Computed values

r2SCAN gives Sb(Ge) in ordered NiGe0.25Si0.75 (R3, No. 146) (site fraction 1/4) a substitutional energy of 1.7 eV. PBE+D4 predicts that the (10-10) surface of wurtzite ZnO (P63mc) (8.5 Å film) has an electron affinity (EA) of 4.8 eV. Experimentally, it has an electron affinity of 4.6 eV ((10-10) face). PBEsol predicts that ordered Hf0.5Zr0.5O2(100) surface (P2_1, No. 4) (thickness t = 10.1 Å) has an electron affinity (EA) of 3.8 eV. PBE gives Zn(Ni) in CaF2-type nickel disilicide (6.25% Zn doping) (remark: doubtful) a density of states within about 0.4 eV of the Fermi energy of 0.350 states/eV per atom. PBEsol predicts that a slab cut parallel to the (0001) plane of Rh3Si2 (about 10 Å thick, with platinum in place of the outermost rhodium) has an average nearest-neighbor distance of 2.380 Å, an out-of-plane distance between the outermost atoms of 8.068 Å and a nearest-neighbor distance between a substituted site and the rest of the film of 2.343 Å. PBEsol gives CoAg3 (Pm-3m, No. 221) a V/N of 15 Å3/atom. LDA gives a neutral O vacancy (site 1 of 2) in Al3GaO6 (R3) (40-atom cell, from the pure elements) (remark: doubtful: it includes the strain energy of another functional's geometry) an E_form of 7.4 eV. revPBE gives Ta(Zr) (site 1 of 2) in ordered Hf0.25Zr0.5Ti0.25N (R3m, No. 160) (25% Ta doping) a density of states within about 0.4 eV of the Fermi energy of 0.367 states/eV per atom. PBE gives the (11-20) surface of Si2CGe (P3m1) (3.5 Å film) an average nearest-neighbor distance of 2.000 Å, a z_max − z_min of the slab's atomic positions of 2.911 Å and a shortest interatomic distance of 1.768 Å. PBE+D3(BJ) gives Hg(Na) in rock-salt sodium bromide (Fm-3m, No. 225) (site fraction 1/16) a total magnetic moment per cell of 0.950 Bohr magnetons and a maximum site-projected spin moment of 0.401 Bohr magnetons. PBEsol predicts that the (10-10) surface of Pt2CuAl6 (P-3m1) (7.2 Å film) has a density of states within about 0.2 eV of the Fermi energy of 0.442 states/eV per atom. PBEsol gives RuPdNiSi6 (I4mm) a calculated electronic band gap of 0.0 eV. PBE predicts that zinc-blende aluminum phosphide(110) surface (thickness t = 3.9 Å) has an ionisation energy of 6.1 eV. r²SCAN+D3(BJ) predicts that the (10-10) surface of In5GaN6 (P31m) (15.6 Å film) has a calculated minimum direct band gap of 0.557 eV. PBEsol gives neutral Tl(i) in TlI (thallium iodide) (I4/mmm, No. 139) ((001) biaxial strain ε = +1%, 32-atom cell, I-rich limit) (remark: doubtful: it includes the strain energy of another functional's geometry) an E_form of 2.4 eV. SevenNet-l3i5 (machine-learned potential) gives neutral V(Li) (next to 6 Li, 3 N and 1 O) in Li16Nb2N8O (R-3, No. 148) (27-atom supercell, elemental reference states) an E_form of 1.8 eV.